DFT results

rhombohedral Zn$_{3}$Mg$_{2}$SSe$_{4}$ (R3m, no. 160) was studied in r²SCAN (remark: doubtful), where its phonon thermal conductivity along the c-axis at 300 K equals 7.809 W/(m K).

Within r²SCAN, InGa2Al3N6 (P3m1) (remark: doubtful) is found to have a phonon thermal conductivity along the c-axis at 300 K of 45.30 W/(m K).

rhombohedral Ga$_{7}$P$_{2}$As$_{3}$Sb$_{2}$ (R3m, no. 160) was studied in GGA-PBEsol (remark: doubtful), where its phonon thermal conductivity along the c-axis at 300 K equals 10.10 W/(m K).

BSe (P-3m1) was studied in r²SCAN+rVV10 (remark: doubtful: two programs disagree under rev-vdW-DF2), where its phonon thermal conductivity along the c-axis at 300 K equals 2.860 W/(m K).

rhombohedral ordered Hg$_{0.25}$Zn$_{0.75}$S (R3m, no. 160) was studied in GGA-PBEsol (remark: doubtful), where its phonon thermal conductivity along the c-axis at 300 K equals 1.244 W/(m K).

Within r²SCAN, trigonal Zn$_{2}$CdO$_{3}$ (P3m1, no. 156) (remark: doubtful) is found to have a phonon thermal conductivity along the c-axis at 300 K of 4.917 W/(m K).

wurtzite ZnSe (P6$_{3}$mc, no. 186) was studied in r²SCAN (remark: doubtful: two programs disagree under PBEsol), where its phonon thermal conductivity along the c-axis at 300 K equals 18.39 W/(m K). In experiments on ZnSe (F-43m), the thermal conductivity is 18 W/(m K) (300 K, CVD material).

Within r²SCAN, CuAu-ordered Ga$_{0.5}$Al$_{0.5}$As (at a pressure of 4 GPa) (remark: doubtful: two programs disagree under PBEsol) is found to have a phonon thermal conductivity along the c-axis at 300 K of 46.27 W/(m K). When Ga0.5Al0.5As (alloy, F-43m) at ambient pressure is measured, the thermal conductivity is 11 W/(m K) (alloy).

Within r²SCAN, trigonal AlGa$_{2}$BSb$_{4}$ (P3m1, no. 156) (remark: doubtful; metallic, and in good metals electrons carry most of the heat; the lattice part leaves out scattering by electrons, so may be too high) is found to have a phonon thermal conductivity along the c-axis at 300 K of 13.35 W/(m K).

hexagonal Ca$_{3}$BSbO$_{3}$ (P6$_{3}$/mmc, no. 194) was studied in GGA-PBEsol (remark: doubtful), where its phonon thermal conductivity along the c-axis at 300 K equals 2.839 W/(m K).

rhombohedral Te$_{2}$As$_{2}$S (R$\bar{3}$m, no. 166) (at a pressure of 2 GPa) was studied in rev-vdW-DF2 (remark: doubtful), where its phonon thermal conductivity along the c-axis at 300 K equals 1.207 W/(m K).

Within GGA-PBEsol, rhombohedral ZnSiN$_{2}$ (R$\bar{3}$m, no. 166) (at a pressure of 2 GPa) (remark: doubtful) is found to have a phonon thermal conductivity along the c-axis at 300 K of 6.279 W/(m K).

Within GGA-PBEsol, tetragonal HgCu$_{2}$SiS$_{4}$ (I$\bar{4}$2m, no. 121) (remark: doubtful) is found to have a phonon thermal conductivity along the c-axis at 300 K of 1.521 W/(m K).

rhombohedral MgCN$_{2}$ (R$\bar{3}$m, no. 166) ([11$\bar{2}$0] axis strained uniaxially by -1%) was studied in GGA-PBEsol (remark: doubtful), where its phonon thermal conductivity along the c-axis at 300 K equals 25.65 W/(m K).

Within r²SCAN, rhombohedral Al$_{3}$Ga$_{2}$P$_{2}$Sb$_{3}$ (R3m, no. 160) (remark: doubtful) is found to have a phonon thermal conductivity along the c-axis at 300 K of 16.39 W/(m K).

rhombohedral Al$_{2}$In$_{3}$P$_{3}$As$_{2}$ (R3m, no. 160) was studied in r²SCAN (remark: doubtful), where its phonon thermal conductivity along the c-axis at 300 K equals 11.57 W/(m K).

CuHg2AlS4 (I-4) was studied in GGA-PBEsol (remark: doubtful), where its phonon thermal conductivity along the c-axis at 300 K equals 1.268 W/(m K).

Within GGA-PBEsol, GaAlBAs3 (P3m1) (remark: doubtful: two programs disagree under PBEsol) is found to have a phonon thermal conductivity along the c-axis at 300 K of 20.38 W/(m K).

ZrSnO4 (I-4m2) was studied in r²SCAN (remark: doubtful), where its phonon thermal conductivity along the c-axis at 300 K equals 11.77 W/(m K).

hexagonal BiTeBr (P6$_{3}$mc, no. 186) was studied in rev-vdW-DF2 (remark: doubtful: two programs disagree under rev-vdW-DF2), where its phonon thermal conductivity along the c-axis at 300 K equals 0.677 W/(m K). Measurements on BiTeBr (P3m1) find a thermal conductivity of 1.3 W/(m K) (295 K, less the electrons' part, experimental lattice part).

Within r²SCAN, trigonal GeSi$_{2}$ (P$\bar{3}$m1, no. 164) (+3% biaxial strain parallel to (0001)) (remark: doubtful: two programs disagree under PBEsol) is found to have a phonon thermal conductivity along the c-axis at 300 K of 51.17 W/(m K).

Within GGA-PBEsol, trigonal Zr$_{2}$HfSiC$_{4}$ (P3m1, no. 156) (remark: doubtful) is found to have a phonon thermal conductivity along the c-axis at 300 K of 9.945 W/(m K).

hexagonal PdO$_{2}$ (P6$_{3}$mc, no. 186) was studied in r²SCAN+D3(BJ) (remark: doubtful: two programs disagree under rev-vdW-DF2), where its phonon thermal conductivity along the c-axis at 300 K equals 4.174 W/(m K).

rhombohedral ordered Sn$_{0.25}$Si$_{0.75}$ (R3m, no. 160) was studied in GGA-PBEsol (remark: doubtful), where its phonon thermal conductivity along the c-axis at 300 K equals 34.03 W/(m K).

wurtzite HgSe was studied in GGA-PBEsol (remark: doubtful), where its phonon thermal conductivity along the c-axis at 300 K equals 1.223 W/(m K). Experiment gives HgSe (F-43m) a thermal conductivity of 1 W/(m K) (300 K).

Within GGA-PBEsol, rhombohedral AlGa$_{2}$BAs$_{4}$ (R3m, no. 160) (remark: doubtful) is found to have a phonon thermal conductivity along the c-axis at 300 K of 15.52 W/(m K).

Within GGA-PBEsol, trigonal Zn$_{3}$HgSe$_{3}$Te (P3m1, no. 156) (remark: doubtful) is found to have a phonon thermal conductivity along the c-axis at 300 K of 1.536 W/(m K).

Within GGA-PBEsol, Ga5P2As2Sb (R3m) (remark: doubtful) is found to have a phonon thermal conductivity along the c-axis at 300 K of 11.86 W/(m K).

hexagonal GaTe (P6$_{3}$/mmc, no. 194) was studied in r²SCAN+D3(BJ) (remark: doubtful), where its phonon thermal conductivity along the c-axis at 300 K equals 1.107 W/(m K). In the lab, GaTe (C2/m) shows a thermal conductivity of 8 W/(m K) (single crystal, 300 K, laser flash).

Within GGA-PBEsol, tetragonal TaNO (I4$_{1}$md, no. 109) (remark: doubtful: two programs disagree under PBEsol) is found to have a phonon thermal conductivity along the c-axis at 300 K of 6.149 W/(m K).

Within GGA-PBEsol, ZnIn2GeN4 (I-42m) (remark: doubtful) is found to have a phonon thermal conductivity along the c-axis at 300 K of 39.87 W/(m K).

Within r²SCAN, In5AlP6 (P-4m2) (remark: doubtful) is found to have a phonon thermal conductivity along the c-axis at 300 K of 22.76 W/(m K).